We ran DFT-PBEsol on Ge5SSe2Te2 (P1) and found that its average volume per atom is 23 Å³ per atom.
We ran PET-MAD-S 1.6 (machine-learned potential) on H-lanthanum borate (#11) (-2% uniaxial deformation along [001]) and found that its average volume per atom is 13 Å³ per atom. Experiment gives unstrained LaBO3 (P21/m) a volume of 12.86 Å³/atom (diffraction).
We ran rSCAN on hexagonal indium(III) nitride and found that its average volume per atom is 16 Å³ per atom. Measurements on InN (P63mc) find a volume of 15.39 Å³/atom (diffraction).
We ran DFT-PBE on Ba2BiTaO6 (R-3) (+1% uniaxial strain along [1-100]) (remark: doubtful: the cells may differ in a second way, such as a distortion that only some of them made, so their differences needn't come from the stated change) and found that its average volume per atom is 16 Å³ per atom.
We ran DFT-PBEsol on trigonal ZnCu₂MgO₄ (#156) and found that its average volume per atom is 11 Å³ per atom.
When rhombohedral InBP₂ (#160) ((0001) biaxial strain, ε = +2%) is calculated with PBE+D3, the average volume per atom is 19 Å³ per atom.
When ScAlN2 (I41/amd) is calculated with MACE-MPA-0+D3(BJ) (machine-learned potential), the average volume per atom is 10 Å³ per atom.
When Cd2AgBiO4 (Pmc21) is calculated with DFT-PBE, the average volume per atom is 17 Å³ per atom.
We ran AM05 on Be12Pt (I4/mmm) and found that its average volume per atom is 8 Å³ per atom.
We ran DFT-PBE on rock salt silicon carbide (#225) (+3.6% uniaxial deformation along [111]) and found that its average volume per atom is 9 Å³ per atom. Experiment gives unstrained SiC (R3m) a volume of 10.33 Å³/atom (diffraction).
We ran GFN1-xTB (tight binding) on rhombohedral GeSi₃C₆ (#160) (under an applied pressure of 2 GPa) and found that its average volume per atom is 10 Å³ per atom.
When hexagonal NiIrCo₂As₂ (#189) ((0001) biaxial strain, ε = +1%) is calculated with MACE-MPA-0 (machine-learned potential) (remark: doubtful: it relaxed to a cell whose proportions differ from the given one's by over 8%), the average volume per atom is 13 Å³ per atom.
When B2 NiAl (Pm-3m) is calculated with DFT-PBEsol, the average volume per atom is 12 Å³ per atom. As measured, NiAl (Pm-3m) has a volume of 11.96 Å³/atom (diffraction).
When Pb2HfSnO6 (P4/mmm) is calculated with SevenNet-0 (machine-learned potential), the average volume per atom is 14 Å³ per atom.
We ran DFT-r2SCAN on NbWTi2O8 (Immm) (+4.5% uniaxial strain along [100]) and found that its average volume per atom is 11 Å³ per atom.
When hexagonal TaP (tantalum phosphide) (#189) is calculated with PET-OMat-S (machine-learned potential), the average volume per atom is 18 Å³ per atom.
We ran GFN1-xTB (tight binding) on monoclinic Mo₄SSe₇ (#8) (under an applied pressure of 1 GPa) and found that its average volume per atom is 20 Å³ per atom.
We ran DFT-PBE on Sb6Al2N7P (Cm) and found that its average volume per atom is 17 Å³ per atom.
We ran DFT-PBEsol on tetragonal RuBiO₃ (#99) and found that its average volume per atom is 13 Å³ per atom.
When B3 beryllium telluride is calculated with DFT-r2SCAN, the average volume per atom is 23 Å³ per atom.
When defect chalcopyrite cadmium thioaluminate is calculated with DFT-PBEsol, the average volume per atom is 22 Å³ per atom. Experiment gives CdAl2S4 (I-4) a volume of 22.82 Å³/atom (diffraction).
When monoclinic SnSi₂O₆ (#5) is calculated with DFT-PBE, the average volume per atom is 15 Å³ per atom.
We ran DFT-PBEsol on cubic Fe₂TaW (#225) and found that its average volume per atom is 14 Å³ per atom.
We ran PBE+D3(BJ) on rock salt barium selenide (#225) ((001) biaxial strain, ε = -0.75%) and found that its average volume per atom is 35 Å³ per atom. When unstrained BaSe (Fm-3m) is measured, the volume is 35.94 Å³/atom (diffraction).
When Co8Ge5Si3 (R3) is calculated with DFT-PBE, the average volume per atom is 12 Å³ per atom.
When monoclinic AlGa₄As₅ (#8) is calculated with PET-OMat-S+D3(BJ) (machine-learned potential), the average volume per atom is 23 Å³ per atom.
When orthorhombic Al₃P₂As (#25) is calculated with DFT-r2SCAN, the average volume per atom is 21 Å³ per atom.
We ran DFT (LDA) on cubic Ta (tantalum metal) (#229) and found that its average volume per atom is 17 Å³ per atom. Experimentally, it has a volume of 18.01 Å³/atom (diffraction).
When PbCsI₂Br perovskite (#123) is calculated with PET-OMAD-S (machine-learned potential), the average volume per atom is 46 Å³ per atom. When PbCsI2Br (P21/m) is measured, the volume is 48.16 Å³/atom (295 K, diffraction).
We ran SCAN on trigonal SnSi₇ (#156) (+2.4% uniaxial deformation along [0001]) and found that its average volume per atom is 22 Å³ per atom.
When Li2TaNbO6 (C2) is calculated with r2SCAN+rVV10, the average volume per atom is 12 Å³ per atom.
When trigonal MoNbS₃Se (#156) (under an applied pressure of 3 GPa) is calculated with DFT (LDA), the average volume per atom is 17 Å³ per atom.